Computed values

- CuGaCl4 in I-4: HSE06 theoretical band gap 3.93 eV
- Zr3Ga2N2 in P-6m2: r2SCAN theoretical band gap 0.00 eV
- HgAl2Te4 in I-4: HSE06 theoretical band gap 1.96 eV
- RbMnZnAs2 in Cccm: r2SCAN theoretical band gap 0.00 eV
- BaNbF7 in Pa-3: HSE06 theoretical band gap 7.14 eV
- KSr3Ir8 in R32: r2SCAN theoretical band gap 0.00 eV
- CdZn3Sn4N8 in P-4m2: r²SCAN+rVV10 theoretical band gap 0.11 eV
- Cu2MgAl3PS5 in P-4m2: HSE06 theoretical band gap 2.76 eV
- Mg2CdBe2Te5 in P21: HSE06 theoretical band gap 3.13 eV
- Na2(NH3)2Te in C2/m: G0W0 with spin-orbit coupling theoretical band gap 3.79 eV
- Ge3Te2Se in P-3m1: HSE06 theoretical band gap 0.42 eV
- TcB3O8 in P21: HSE06 theoretical band gap 3.87 eV
- CsCu2Al3O6 in P21/m: HSE06 theoretical band gap 0.00 eV
- zinc metagermanate in P4/mbm: HSE06 theoretical band gap 3.20 eV
- CsOH in Cmc21: r2SCAN theoretical band gap 4.53 eV
- RbCaAu2As2 in P-3m1: r2SCAN theoretical band gap 0.00 eV
- LiZn4AuSi4F30 in P-1: HSE06 theoretical band gap 2.62 eV
- SmTa3O9 in Pmc21: HSE06 (remark: 4f levels left out) theoretical band gap 4.38 eV
- Na4Cu6Mg2As4S13 in I-42m: HSE06 theoretical band gap 2.40 eV
- Mg27Te17Se6S4 in F-43m: HSE06 theoretical band gap 2.71 eV
- Mg12Zn2AlMoTe16 in I-42m: HSE06 theoretical band gap 1.16 eV
- CdBe4Te5 in I-4: HSE06 theoretical band gap 2.88 eV
- Lu3Ga2Al3O12 in Ia-3d: r2SCAN theoretical band gap 5.10 eV
- RbAgZrSeS2 in Cmcm: DD-RSH-CAM with spin-orbit coupling theoretical band gap 1.59 eV
- KSr2YPtZn3 in Cm: r²SCAN+rVV10 theoretical band gap 0.00 eV
- RuIrF6 in R-3: HSE06 theoretical band gap 2.46 eV
- Zr4C2PCl2 in P63/mmc: r2SCAN theoretical band gap 0.00 eV
- Be2TeSe in Pca21: HSE06 theoretical band gap 3.28 eV
- NbVO5 in Pnma: evGW0 theoretical band gap 3.84 eV
- BaIn2O4 in Pnma: HSE06 theoretical band gap 3.36 eV [experiment: BaIn2O4 (monoclinic, P21/c): band gap 2.8 eV (powder, diffuse reflectance)]
- MgSnO2(OH)2 in Pm: HSE06 theoretical band gap 4.64 eV
- In12Ga11Ge2P23 in Pm, start: r²SCAN: GW (G₀W₀@r²SCAN) theoretical band gap 0.56 eV